Compound & Symmetry & Case & Functional & Remark & Result & experiment \\
\hline
Ba6N2Se3 & R-3c & temperature: 600, bands: hse06, carriers: holes, doping: 19 & phonons at Γ and the response to a field (r2SCAN) & - & low-frequency dielectric constant used as input to AMSET 24.3; effective polar-optical-phonon (POP) energy 30 meV & - \\
body-centered cubic silver orthophosphate & - & - & r²SCAN & - & magnetic moment 0.0 Bohr magnetons per atom & - \\
Ta9IrSb2 & I4/mmm & - & r2SCAN+rVV10 & - & magnetic moment 0.0 Bohr magnetons per atom & - \\
NaBi4Mg2O4F9 & Cmc2_1 & - & HSEsol & - & magnetic moment 0.0 Bohr magnetons per atom & - \\
LaWB4 & Pbam & - & HSE & - & magnetic moment 0.0 Bohr magnetons per atom & - \\
Mg2RhIrIn2 & P4_2/nnm & - & LDA & - & compression modulus 113 GPa & - \\
Be2GeS4 & P-42m & temperature: 300, grain: 20 & Boltzmann equation in PET-MAD, on a structure that the potential relaxed and DFT didn't & - & off-diagonal fraction κOD/κL at 300 K (phonon Boltzmann transport, MLFF) 0.00 %; four-phonon scattering fraction for heat-carrying phonons at 300 K (BTE, MLIP) 3.0 %; MFP below which phonons contribute 50% of κ_lat at 300 K (ML potential, BTE) 138.7 nm; lattice thermal conductivity along the a axis at 300 K from the Boltzmann transport equation with a machine learning interatomic potential 28.40 W m⁻¹ K⁻¹; lattice thermal conductivity along the b axis at 300 K from the Boltzmann transport equation with a machine-learning potential 28.40 W m⁻¹ K⁻¹; lattice contribution to the c-axis thermal conductivity at 300 K from Boltzmann transport theory with a machine learning potential (MLP) 34.55 W m⁻¹ K⁻¹ & - \\
GaAl4As5 & P3m1 & - & DD-r2SCANH with spin-orbit coupling & - & Eg^dir − Eg (DD-r2SCANH) 0.00 eV & - \\
La3Ti2Ge4N11 & P4bm & (111) slab & r²SCAN & may be polar & E_surf 1.5 J/m² & - \\
bismuth antimonide (BiSb) & I4mm & - & r2SCAN+rVV10 & - & magnetic moment 0.0 Bohr magnetons per atom & - \\
Ni3As & I-4 & - & r²SCAN & - & volume 12 A^3/atom & - \\
Rb2CaSnTe4 & I-42m & - & HSE & - & theoretical minimum direct band gap 1.96 eV; theoretical band-gap energy (incl. SOC) 1.71 eV & - \\
Pt16Sn15S17 & R3 & temperature: 300 & r²SCAN & - & c-axis lattice thermal conductivity at 300 K from the Boltzmann transport equation with r2SCAN 7.71 W m⁻¹ K⁻¹ & - \\
Mg2Be2TiN4 & R-3m & - & r²SCAN & - & magnetic moment 0.0 Bohr magnetons per atom & - \\
CdZn2Ge3As2P4 & I-42d & (001) surface & r²SCAN & may be polar & E_surf 0.9 J/m² & - \\
CsHg2Cl5 & P2_1/m & (11-1) slab & r2SCAN+rVV10 & - & E_surf 0.2 J/m² & - \\
Cs6Ta5ReOCl2F32 & P1 & (101) slab & r2SCAN+rVV10 & - & E_surf 0.2 J/m² & - \\
Mg5Zn3Se16 & R-3 & temperature: 300 & Boltzmann equation in PET-MAD, on a structure that the potential relaxed and DFT didn't & - & off-diagonal fraction κOD/κL at 300 K (phonon Boltzmann transport, MLFF) 17.25 %; four-phonon scattering fraction for heat-carrying phonons at 300 K (BTE, MLIP) 9.7 %; MFP below which phonons contribute 50% of κ_lat at 300 K (ML potential, BTE) 24.7 nm; lattice thermal conductivity along the a axis at 300 K from the Boltzmann transport equation with a machine learning interatomic potential 1.68 W m⁻¹ K⁻¹; lattice thermal conductivity along the b axis at 300 K from the Boltzmann transport equation with a machine-learning potential 1.68 W m⁻¹ K⁻¹; lattice contribution to the c-axis thermal conductivity at 300 K from Boltzmann transport theory with a machine learning potential (MLP) 1.91 W m⁻¹ K⁻¹ & - \\
CdZn2TeI2Br2 & I-4m2 & - & r2SCANh & - & magnetic moment 0.0 Bohr magnetons per atom & - \\
SrTi2SnO6 & I4mm & - & r²SCAN & - & compression modulus 75 GPa & - \\
MgZn3O4 & R3m & - & r²SCAN & - & elastic shear modulus 44 GPa; modulus of elasticity in tension 119 GPa & - \\
calcium molybdate (CaMoO4) & I4_1/amd & - & HSE & without LO-TO splitting & highest phonon wavenumber at q = 0 (without LO–TO splitting) 973 cm^-1 & CaMoO4 (I41/a): highest zone-centre phonon = 877 cm⁻¹ (Raman spectroscopy) \\
lanthanum oxytelluride (La2O2Te) & I4/mmm & - & r2SCANh & - & E_form -3.4 eV atom⁻¹ & - \\
Ba3C6NF2 & R3m & - & r²SCAN & - & elastic shear modulus 45 GPa; modulus of elasticity in tension 115 GPa & - \\